First-principles data

| formula | space group | system | functional | remark | result | experiment |
|---|---|---|---|---|---|---|
| TiTaSi2 | Pmm2 | - | SCAN | - | density of states within about 0.2 eV of the Fermi level 0.496 states/eV per atom; mean Fermi velocity 5.368 10⁵ m/s | - |
| rock-salt VO | #225 | - | r2SCAN meta-GGA | - | density of states within about 0.2 eV of the Fermi level 1.190 states/eV per atom; mean Fermi velocity 4.142 10⁵ m/s | - |
| CdMgO2 | P4/nmm | - | LDA (VWN) | - | density of states within about 0.2 eV of the Fermi level 0.119 states/eV per atom | - |
| CuZn4O5 | #119 | - | AM05 | - | density of states within about 0.2 eV of the Fermi level 0.466 states/eV per atom; largest spin moment on one atom 0.000 μB | - |
| L10 CoNi | P4/mmm | - | r2SCAN meta-GGA | - | density of states within about 0.2 eV of the Fermi level 0.693 states/eV per atom; mean Fermi velocity 4.567 10⁵ m/s; spin polarisation near the Fermi level -63.63 %; largest spin moment on one atom 1.937 μB | CoNi (alloy, Fm-3m): ordered moment = 1.8 μB (for Co, neutron diffuse scattering) |
| Te | #12 | - | DFT (PBE) | doubtful: the k-mesh, or the interpolation on it, may be too coarse | density of states within about 0.2 eV of the Fermi level 0.404 states/eV per atom; mean Fermi velocity 8.391 10⁵ m/s | - |
| δ2-MoN | - | +2.25% biaxial strain in the (10-10) plane | DFT (PBE) | - | density of states within about 0.2 eV of the Fermi level 0.526 states/eV per atom; mean Fermi velocity 6.385 10⁵ m/s; energy relative to the unstrained cell 21.97 meV/atom; mean in-plane stress, positive in tension 15.33 GPa | - |
| ScIrPd | Imma | - | DFT (PBEsol) | - | density of states within about 0.2 eV of the Fermi level 0.934 states/eV per atom | - |
| FeCoB2 | P21/m | -3% biaxial strain in the (100) plane | DFT (PBEsol) | - | density of states within about 0.2 eV of the Fermi level 0.617 states/eV per atom; spin polarisation near the Fermi level -66.21 %; largest spin moment on one atom 0.959 μB; energy relative to the unstrained cell 22.69 meV/atom; mean in-plane stress, positive in tension -16.30 GPa | - |
| WCoSi4 | #123 | - | LAK | - | density of states within about 0.2 eV of the Fermi level 0.244 states/eV per atom | - |
| Ag2Li3F5 | #139 | at 1.5 GPa | DFT (PBEsol) | doubtful | density of states within about 0.2 eV of the Fermi level 0.224 states/eV per atom | - |
| NbMoN2 | P-6m2 | - | DFT (PBEsol) | - | density of states within about 0.2 eV of the Fermi level 0.380 states/eV per atom | - |
| rock-salt VC | Fm-3m | - | r2SCAN meta-GGA | - | density of states within about 0.2 eV of the Fermi level 0.541 states/eV per atom; mean Fermi velocity 4.874 10⁵ m/s | - |
| La2Ni2I | #187 | - | DFT (PBEsol) | - | density of states within about 0.2 eV of the Fermi level 0.937 states/eV per atom | - |
| CrNbCN | R3m | - | DFT-LDA | doubtful | density of states within about 0.2 eV of the Fermi level 0.524 states/eV per atom; spin polarisation near the Fermi level 26.89 % | - |
| cubic perovskite BaRuO3 | - | +1% uniaxial strain along [111] | DFT (PBEsol) | doubtful | density of states within about 0.2 eV of the Fermi level 0.706 states/eV per atom; largest spin moment on one atom 0.602 μB | - |
| B2 RuAl | Pm-3m | -1% biaxial strain in the (001) plane | DFT-LDA | - | density of states within about 0.2 eV of the Fermi level 0.778 states/eV per atom; mean Fermi velocity 5.640 10⁵ m/s | - |
| TaWMo | P3m1 | - | DFT (PBE) | - | density of states within about 0.2 eV of the Fermi level 0.479 states/eV per atom; mean Fermi velocity 7.079 10⁵ m/s | - |
| NbPtNi | #44 | on the lattice of VPtNi | r2SCAN meta-GGA | - | density of states within about 0.2 eV of the Fermi level 0.571 states/eV per atom; mean Fermi velocity 5.403 10⁵ m/s | - |
| Ti3VSi4 | #47 | +3% biaxial strain in the (010) plane, other dimensions held | WC | doubtful: the average over energy may be far from the value at the Fermi level itself, and can even change the other way | density of states within about 0.2 eV of the Fermi level 0.708 states/eV per atom | - |
| NbSe2 | - | two-dimensional structure | DFT (PBEsol) | - | density of states within about 0.2 eV of the Fermi level 0.867 states/eV per atom | - |
| NiCuAl3 | #156 | +1.2% shear strain between [1-100] and [0001] | DFT (PBEsol) | - | density of states within about 0.2 eV of the Fermi level 0.199 states/eV per atom; energy relative to the unstrained cell 0.530 meV/atom; shear stress 1.029 GPa | - |
| AgInCuSn | #31 | - | WC | - | density of states within about 0.2 eV of the Fermi level 0.359 states/eV per atom | - |
| TiWO5 | Amm2 | -1.2% biaxial strain in the (010) plane | r2SCAN meta-GGA | - | density of states within about 0.2 eV of the Fermi level 0.050 states/eV per atom; energy relative to the unstrained cell 5.786 meV/atom; mean in-plane stress, positive in tension -6.138 GPa | - |